Simulation summary

| crystal | symmetry | system | experiment | theory | remark | result |
|---|---|---|---|---|---|---|
| S3Se3VZr2 | P3m1, no. 156 | - | - | PBE+D3(BJ) | - | average volume per atom 21.3 A^3/atom |
| cadmium gold antimonide CdAuSb | P4/nmm, no. 129 | - | - | LDA | - | density 9.947 g cm⁻³; mean distance to the closest neighbouring atom 2.795 angstrom; lattice parameter along the a axis 5.077 angstrom; c-axis lattice parameter 5.586 angstrom; ⟨d⟩ from the Cd site to its 10 NNs 3.197 angstrom |
| halite (table salt) | - | - | formation enthalpy -2.13 eV/atom (298 K, thermochemical table) | optB88-vdW | doubtful: it includes the strain energy of another functional's geometry | formation energy -2.08 eV/atom |
| intermetallic PtAuIn4 | R-3m, no. 166 | +2.25% biaxial strain in the (0001) plane | - | PBEsol | - | calculated bandgap 0.00 eV |
| GeO8Si2Sn | P3, no. 143 | - | - | PBE | - | orientationally averaged effective hole mass (harmonic average) 2.606 m_e |
| Nd2CuO4 (neodymium cuprate) | I4/mmm, no. 139 | - | volume 13.45 Å³/atom (20 K, diffraction) | PBEsol | - | average volume per atom 12.7 A^3/atom |
| tetragonal hafnia | - | +1.5% uniaxial strain along [100] | unstrained HfO2 (phase not stated): density 10.2 g/cm³ | PBE | - | c-axis lattice parameter 5.260 angstrom; density 10.17 g cm⁻³; mean distance to the closest neighbouring atom 2.069 angstrom; shortest Hf–neighbor distance in the first coordination shell 2.061 angstrom; maximum first-shell Hf–neighbour separation r_max 2.084 angstrom; average lateral strain -0.503 % |
| intermetallic CoCuAl | I4mm, no. 107 | - | - | RPBE | - | mean carrier speed at the Fermi energy 3.723 10⁵ m/s |
| indium gold selenide InAu3Se2 | Pmmm, no. 47 | - | - | r2SCAN | doubtful: the k-mesh, or the interpolation on it, may be too coarse | density of states within about 0.2 eV of the Fermi energy 0.329 states/eV per atom |
| zirconium molybdenum carbide Zr3MoC4 | C2/m, no. 12 | +4.5% uniaxial strain along [001], other dimensions held | - | PBE | - | density of states within about 0.2 eV of the Fermi energy 0.374 states/eV per atom; strain-induced change in total energy 33.58 meV per atom; longitudinal stress in uniaxial tension (+) or compression (−) 18.47 GPa |
| intermetallic Mg7Li | P-6m2, no. 187 | -1.5% biaxial strain in the (0001) plane | - | SCAN | - | density of states within about 0.2 eV of the Fermi energy 0.357 states/eV per atom |
| cubic cesium silver antimony bromide | - | - | - | PBE | - | orientationally averaged effective hole mass (harmonic average) 0.382 m_e |
| wurtzite gallium(III) nitride | P63mc, no. 186 | -2.4% uniaxial strain along [1-100] | - | GFN1-xTB (tight binding) | - | strain-induced change in total energy 3.465 meV per atom; longitudinal stress in uniaxial tension (+) or compression (−) -3.551 GPa |
| TaAs2 (tantalum diarsenide) | I4/mmm, no. 139 | - | - | LDA (VWN)+SOC | doubtful | mean carrier speed at the Fermi energy 8.644 10⁵ m/s |
| moschelite (mercury(I) iodide) | - | +1.5% uniaxial strain along [100], other dimensions held | - | BLYP+D3(BJ) | doubtful | conduction-band effective mass 0.13 m_e |
| yttrium gallium aluminum nitride YGa2AlN4 | Pm, no. 6 | -0.8% uniaxial strain along [100] | - | PBEsol | - | maximum first-shell N–neighbour separation r_max 2.284 angstrom; average lateral strain 0.241 % |